CsCl-type iron rhodium (ε_biax = -1.5% in the (001) plane) was studied in DFT (r2SCAN), where its electronic density of states near the Fermi level (within about 0.2 eV) equals 0.763 states/eV per atom, its average band velocity magnitude at EF equals 3.340 10⁵ m/s, its spin polarization ratio near the Fermi energy equals -78.96 %, its maximum local spin moment equals 3.364 μ_B, its strain energy per atom equals 4.818 meV per atom and its avg. in-plane stress (+ = tension) equals -4.022 GPa. Measurements on unstrained FeRh (Pm-3m) find an ordered moment of 3.3 μB (for Fe, in the antiferromagnetic phase, by neutron diffraction). Zr2HF in P-4m2 (at 6 GPa) was studied in DFT (r2SCAN), where its electronic density of states near the Fermi level (within about 0.2 eV) equals 0.407 states/eV per atom and its average band velocity magnitude at EF equals 3.560 10⁵ m/s. Mg3ZnO4 in Pm-3m was studied in DFT (LDA), where its V/N equals 9 Å3/atom. Within DFT (PBE), vanadium platinum selenide (VPt3Se8) in P2/m is found to have a magnetic moment per atom of 0.1 μB/atom. Within PBE+D3(BJ), hafnium dioxide in P6_3mc is found to have a stiffness matrix element C33 of 31.46 GPa, a stiffness matrix element C44 of 18.65 GPa and a Poisson's ratio (Hill) of 0.214. Experimentally, HfO2 (phase not stated) has a Poisson's ratio of 0.2. HfSr2GeO6 in Fm-3m was studied in DFT (PBE), where its V/N equals 13 Å3/atom. molybdenum vanadium nitride (MoVN2) in Pmm2 was studied in DFT (LDA), where its calculated band gap Eg equals 0.0 eV. intermetallic NiCu in Pmmn was studied in LAK (remark: doubtful), where its electronic density of states near the Fermi level (within about 0.4 eV) equals 0.853 states/eV per atom and its spin polarization ratio near the Fermi energy equals -64.42 %. Within DFT (PBEsol), intermetallic FeNi in Pm-3m is found to have an E_f of 0.1 eV/atom. Within PET-MAD-S 1.6 (machine-learned potential), Cs2SnBrI5 in I4mm (+1.2% biaxial strain in the (001) plane) is found to have a V/N of 44 Å3/atom. Within DFT (PBE), cobalt nickel silicide (Co4NiSi10) in C2/m is found to have an electronic density of states near the Fermi level (within about 0.4 eV) of 0.289 states/eV per atom. intermetallic SrHg2 in P6/mmm was studied in DFT (LDA), where its E_f equals -0.6 eV/atom. magnesium zinc selenide (MgZnSe2) in P3m1 (+2.25% strain applied along the [11-20] axis) was studied in HSE06@PBE, where its calculated direct band gap equals 2.394 eV. tantalum molybdenum carbide (Ta2MoC3) in C2/m (+0.75% strain applied along the [001] axis) was studied in DFT (PBEsol), where its electronic density of states near the Fermi level (within about 0.4 eV) equals 0.398 states/eV per atom, its strain energy per atom equals 0.883 meV per atom and its uniaxial stress σ (positive in tension) equals 3.602 GPa. orthorhombic silicon(IV) selenide in Ibam (ε_biax = -0.5% in the (100) plane) was studied in r2SCAN+D3(BJ), where its calculated band gap Eg equals 2.0 eV. In the lab, unstrained SiSe2 (phase not stated) shows a band gap of 2.4 eV. Within DFT (PBE), hafnium scandium nitride (HfSc3N4) in Pm-3m (+1.5% strain applied along the [001] axis) is found to have an electronic density of states near the Fermi level (within about 0.2 eV) of 0.150 states/eV per atom, a strain energy per atom of 2.929 meV per atom and a uniaxial stress σ (positive in tension) of 5.316 GPa. SnSSe in P3m1 (-1.2% strain applied along the [1-100] axis) was studied in PBE+D3(BJ), where its average electron effective mass equals 0.32 m_e. manganese diboride in P6/mmm was studied in DFT (PBE) (remark: not the ground state), where its magnetic moment per atom equals 0.6 μB/atom. In the lab, it shows a saturation moment per atom of 0.0833 μB (AlB2 type, bulk magnetic measurements). Within DFT (PBEsol), calcium nickel oxide (CaNi4O8) in R-3m (remark: doubtful) is found to have an electronic density of states near the Fermi level (within about 0.4 eV) of 0.524 states/eV per atom and a spin polarization ratio near the Fermi energy of 41.73 %. indium gallium arsenide (InGa3As4) in R3m was studied in DFT (PBE), where its V/N equals 25 Å3/atom. Within GFN1-xTB (tight binding), indium gallium aluminum phosphide (In2GaAl2P5) in R3m (+3.6% strain applied along the [1-100] axis) is found to have a strain energy per atom of 8.003 meV per atom and a uniaxial stress σ (positive in tension) of 3.087 GPa. indium gallium aluminum nitride (InGaAl4N6) in Cm (ε_biax = +1.6% in the (100) plane) was studied in DFT (PBEsol) (remark: doubtful), where its harmonic average of the effective mass of holes over crystal directions equals 0.878 m_e. FeKTe2O6 in P6_3mc was studied in PBE+U, where its maximum local spin moment equals 4.320 μ_B. Within DFT (PBEsol), perovskite-type RbNbO3 in Amm2 (remark: without LO-TO splitting) is found to have a highest-frequency Γ mode without LO–TO splitting of 593 cm-1. Within RPBE, nickel titanium tin oxide (Ni4TiSnO8) in F-43m (remark: not the ground state) is found to have a maximum local spin moment of 1.557 μ_B. MoSTe in R3m (+3.6% (0001) biaxial strain, out-of-plane dimension fixed) was studied in PBE+D3(BJ), where its lowest zone-center optical phonon frequency (negative if imaginary) equals 158.1 cm-1. Within HSE06@PBE, lithium metathioborate in P3m1 (+2% strain applied along the [0001] axis) is found to have a calculated band gap Eg of 1.7 eV. Cd3SeTe2 in C2 (+3% (001) biaxial strain, out-of-plane dimension fixed) was studied in DFT (PBEsol), where its calculated band gap Eg equals 0.0 eV. Within DFT (PBEsol), intermetallic PdNiSn8 in C222 is found to have an electronic density of states near the Fermi level (within about 0.2 eV) of 0.342 states/eV per atom. zinc hafnium oxide (Zn2HfO4) in Fd-3m was studied in DFT (PBE), where its V/N equals 12 Å3/atom. Within revPBE, intermetallic YZnIn in Imma (+3% strain applied along the [010] axis) is found to have a V/N of 23 Å3/atom. Within DFT (PBE), In2NAs in Pmn2_1 is found to have a lowest zone-center optical phonon frequency (negative if imaginary) of 37.03 cm-1.